Compound  Symmetry  Case  Functional  Remark  Volume per atom [Å^3/atom]  expt.
F  Fmmm, No. 69  under 6 GPa  r2SCAN+D3(BJ)  -  10.6  -
BaBi₂Ga₂O₇  R32, No. 155  -  r²SCAN  -  18.6  -
Mn₂RhAuSb₂  P4̄m2, No. 115  -  LDA  -  19.0  -
CoIr2In3  P-3m1  -  r²SCAN  doubtful  16.5  -
Pd₅Cu₂Sb  I4/mmm, No. 139  -  r²SCAN  -  14.7  -
BaSrPdAg₃Ga₄  I2₁2₁2₁, No. 24  -  GGA-PBEsol  -  21.5  -
Ca₂Pt₂Zn  Immm, No. 71  -  r2SCAN+SOC  -  20.8  -
SrMnP  P4/nmm, No. 129  under 1.5 GPa  GGA-PBEsol  -  20.8  -
C₉H₄Cl₃IO  P1̄, No. 2  -  r2SCAN+D3(BJ)-ATM  -  15.2  volume 15.76 Å³/atom (296 K, diffraction)
ZnAl₃AsTe₄  P1, No. 1  -  GGA-PBEsol  -  28.4  -
TlC4O2F2  P-1  +1.5% uniaxial strain along [010]  HSE  doubtful: it relaxed to a cell whose proportions differ from the given one's by over 8%  14.9  unstrained TlC4O2F2 (P-1): volume 13.59 Å³/atom (293 K, diffraction)
MgIn₂HfO₆  R3̄, No. 148  -  SevenNet-l3i5 (machine-learned potential)  -  12.8  -
tetragonal CaTiO3  I4/mcm  +0.8% uniaxial strain along [100]  rigid-ion Morse (force field)  -  11.3  unstrained CaTiO3 (I4/mcm): volume 11.76 Å³/atom (298 K, diffraction)
C6H9N3S2  P21  -2.4% biaxial strain in the (001) plane  r2SCAN+D3(BJ)  -  11.1  -
Pd₃Te₈  R3̄, No. 148  -  GGA-PBEsol  -  24.6  -
Pd₂CuSn  Fm3̄m, No. 225  under 4 GPa  r²SCAN  -  15.0  -
Sn₂ZrS₃Te₃  P3m1, No. 156  uniaxial strain ε = +1.6% along [112̄0]  rev-vdW-DF2  -  27.2  -
TaV3Co4Ge4  Cm  -  GGA-PBEsol  -  12.8  -
SrAg3  Pmmn  -  r²SCAN  -  24.3  -
Mo₃NbW₂Ag₂  Pmm2, No. 25  under 3 GPa  r²SCAN  -  16.2  -
γ-CsPbI3  Pnma  -0.75% biaxial strain in the (001) plane  r²SCAN  -  46.2  unstrained CsPbI3 (Pnma): volume 47.46 Å³/atom (295 K, diffraction)
Nb₂ReSe₄Te₂  P3m1, No. 156  -  r2SCAN+rVV10  -  23.9  -
C₁₈H₈B₂N₄O₄  P1̄, No. 2  under 3 GPa  r2SCAN+rVV10  -  9.5  C18H8B2N4O4 (P-1) at ambient pressure: volume 11.64 Å³/atom (173 K, diffraction)
Ru₄Al  I4/m, No. 87  -  PET-OMat-S (machine-learned potential)  -  13.9  -